r²SCAN+rVV10 predicts that SnTe (Pnma) has a LTC in the direction of easiest heat flow at 300 K from the phonon Boltzmann equation at the r2SCAN level of 2.11 W m⁻¹ K⁻¹.
DFT-r2SCAN gives TiOS (P2₁3, cubic) a LTC in the direction of easiest heat flow at 300 K from the phonon Boltzmann equation at the r2SCAN level of 9.08 W m⁻¹ K⁻¹.
r²SCAN+rVV10 predicts that kesterite AgCuZnSnSe₄ has a LTC in the direction of easiest heat flow at 300 K from the phonon Boltzmann equation at the r2SCAN level of 1.90 W m⁻¹ K⁻¹.
DFT-r2SCAN gives YCu₂ScTe₄ (P2/m, monoclinic) a LTC in the direction of easiest heat flow at 300 K from the phonon Boltzmann equation at the r2SCAN level of 2.32 W m⁻¹ K⁻¹.
DFT-r2SCAN predicts that CdZn₂Te₃ (Imm2, orthorhombic) (temperature: 300) has a LTC in the direction of easiest heat flow at 300 K from the phonon Boltzmann equation at the r2SCAN level of 7.47 W m⁻¹ K⁻¹, an average lattice thermal conductivity κ_L at 300 K without isotope scattering (Boltzmann transport equation, r2SCAN) of 7.12 W m⁻¹ K⁻¹, a τ_4ph⁻¹/τ_tot⁻¹ for heat-carrying modes (r2SCAN-BTE, T = 300 K) of 17.6 %, a phonon mean free path at 50% cumulative lattice thermal conductivity at 300 K (BTE, r2SCAN) of 158.0 nm, a lattice thermal conductivity κ_a at 300 K from r2SCAN BTE calculations of 7.47 W m⁻¹ K⁻¹ and a κ_lat,b (300 K, BTE, r2SCAN) of 6.60 W m⁻¹ K⁻¹.
DFT-r2SCAN predicts that Mg₂HgZn₂Se₅ (C2, monoclinic) (temperature: 300, grain: 20) has a LTC in the direction of easiest heat flow at 300 K from the phonon Boltzmann equation at the r2SCAN level of 2.77 W m⁻¹ K⁻¹, an average lattice thermal conductivity κ_L at 300 K without isotope scattering (Boltzmann transport equation, r2SCAN) of 2.56 W m⁻¹ K⁻¹, a τ_4ph⁻¹/τ_tot⁻¹ for heat-carrying modes (r2SCAN-BTE, T = 300 K) of 21.4 %, a phonon mean free path at 50% cumulative lattice thermal conductivity at 300 K (BTE, r2SCAN) of 111.1 nm, a lattice thermal conductivity κ_a at 300 K from r2SCAN BTE calculations of 2.69 W m⁻¹ K⁻¹ and a κ_lat,b (300 K, BTE, r2SCAN) of 2.29 W m⁻¹ K⁻¹.
DFT-r2SCAN gives chalcopyrite CuGaTe₂ (temperature: 300) a LTC in the direction of easiest heat flow at 300 K from the phonon Boltzmann equation at the r2SCAN level of 11.79 W m⁻¹ K⁻¹, an average lattice thermal conductivity κ_L at 300 K without isotope scattering (Boltzmann transport equation, r2SCAN) of 12.00 W m⁻¹ K⁻¹, a τ_4ph⁻¹/τ_tot⁻¹ for heat-carrying modes (r2SCAN-BTE, T = 300 K) of 15.5 %, a phonon mean free path at 50% cumulative lattice thermal conductivity at 300 K (BTE, r2SCAN) of 172.0 nm, a lattice thermal conductivity κ_a at 300 K from r2SCAN BTE calculations of 11.74 W m⁻¹ K⁻¹ and a κ_lat,b (300 K, BTE, r2SCAN) of 11.74 W m⁻¹ K⁻¹. When it is measured, the thermal conductivity is 8 W/(m K) (polycrystal, 295 K, laser flash with Dulong-Petit heat capacity).
DFT-r2SCAN predicts that ilmenite-type ZnTiO3 (R-3) has a LTC in the direction of easiest heat flow at 300 K from the phonon Boltzmann equation at the r2SCAN level of 6.54 W m⁻¹ K⁻¹ and a lattice thermal conductivity enhancement on isotopic purification at 300 K (r2SCAN) of 0.87 %.